Sr<sub>4</sub>MgZnSb<sub>4</sub> (Cm, monoclinic), under biaxial strain of +0.75% in the (001) plane | DFT (PBEsol) | cell volume per atom: 32.3 A^3/atom
Cd3Be2Se3Te2 (R3m), at 4 GPa | SevenNet-l3i5 (machine-learned potential) | cell volume per atom: 20.9 A^3/atom
hexachlorobenzene (C<sub>6</sub>Cl<sub>6</sub>) | rVV10 | cell volume per atom: 18.2 A^3/atom
MnCoFe<sub>2</sub> (P4/mmm, tetragonal), uniaxial strain ∥ [001]: +1.5% | DFT-LDA | cell volume per atom: 10.4 A^3/atom
Cu2WS5 (C2/m) | r2SCAN meta-GGA | cell volume per atom: 21.6 A^3/atom
PdSe<sub>2</sub>Br<sub>6</sub> (P-1, triclinic) | SCAN+rVV10 | cell volume per atom: 30.3 A^3/atom
Mg<sub>6</sub>SnSiNF (F-43m, cubic), uniaxial strain ∥ [111]: -1.6% | DFT (PBEsol) | cell volume per atom: 16.3 A^3/atom
Ba<sub>2</sub>NiP<sub>2</sub> (I4/mmm, tetragonal), external pressure of 2 GPa | PET-OMat-S (machine-learned potential) | cell volume per atom: 29.9 A^3/atom
Sr<sub>2</sub>Bi<sub>2</sub>O<sub>7</sub> (Imma, orthorhombic) | SevenNet-0 (machine-learned potential) | cell volume per atom: 15.8 A^3/atom
Sn<sub>3</sub>Si<sub>3</sub>C<sub>4</sub>Ge<sub>2</sub> (Cm, monoclinic), under biaxial strain of -1.6% in the (001) plane | r2SCAN meta-GGA | cell volume per atom: 16.1 A^3/atom
Cd4Zn2S3Te3 (Cm), -0.5% biaxial strain in the (001) plane | r2SCAN meta-GGA | cell volume per atom: 27.6 A^3/atom
güggenite (MgCu<sub>2</sub>O<sub>3</sub>), uniaxial strain ∥ [100]: -0.5% | PET-OMAD-S (machine-learned potential) | cell volume per atom: 9.9 A^3/atom [experimental value: unstrained MgCu2O3 (Pmmn): volume = 9.94 Å³/atom (diffraction)]
Cs2InH5 (P4/mmm) | PET-OMAD-S (machine-learned potential) | cell volume per atom: 21.1 A^3/atom
CaCu<sub>2</sub>Al (P6<sub>3</sub>/mmc, hexagonal) | PET-OMAD-S (machine-learned potential) | cell volume per atom: 18.7 A^3/atom
Ir<sub>2</sub>Rh<sub>4</sub>Al<sub>3</sub>Ga<sub>3</sub> (Pmmm, orthorhombic) | DFT (PBEsol) | cell volume per atom: 13.4 A^3/atom
silicon carbide (P-4m2, tetragonal), under biaxial strain of -0.5% in the (001) plane | PET-OMat-S (machine-learned potential) | cell volume per atom: 10.7 A^3/atom [experimental value: unstrained SiC (51-layer polytype, R3m): volume = 10.34 Å³/atom (diffraction)]
Ti<sub>4</sub>NbMoNi<sub>2</sub> (P4/mmm, tetragonal) | OFR2 | cell volume per atom: 14.7 A^3/atom
Ta<sub>4</sub>Ir<sub>5</sub>P<sub>5</sub> (I-4, tetragonal), external pressure of 2 GPa | MACE-MPA-0 (machine-learned potential) | cell volume per atom: 17.7 A^3/atom
Y<sub>6</sub>In<sub>3</sub>O<sub>2</sub> (I4/mmm, tetragonal), under biaxial strain of +2.4% in the (001) plane | r2SCAN+D3(BJ)-ATM | cell volume per atom: 25.0 A^3/atom
PdNiSn<sub>4</sub> (P4/mmm, tetragonal), uniaxial strain ∥ [001]: +1.5% | DFT (PBEsol) | cell volume per atom: 21.1 A^3/atom
Pt<sub>5</sub>CuP (P4/mmm, tetragonal), uniaxial strain ∥ [100]: +1.2% | BEEF-vdW | cell volume per atom: 15.5 A^3/atom
ZnPbTi<sub>4</sub>N<sub>2</sub> (P-6m2, hexagonal), under biaxial strain of -0.8% in the (0001) plane | DFT-LDA | cell volume per atom: 13.3 A^3/atom
Sr<sub>4</sub>Te<sub>3</sub>S (Pm-3m, cubic), uniaxial strain ∥ [001]: -1% | PET-OMat-S (machine-learned potential) | cell volume per atom: 35.5 A^3/atom
Na<sub>2</sub>TiN<sub>2</sub> (P-3m1, trigonal) | DFT (PBEsol) | cell volume per atom: 14.7 A^3/atom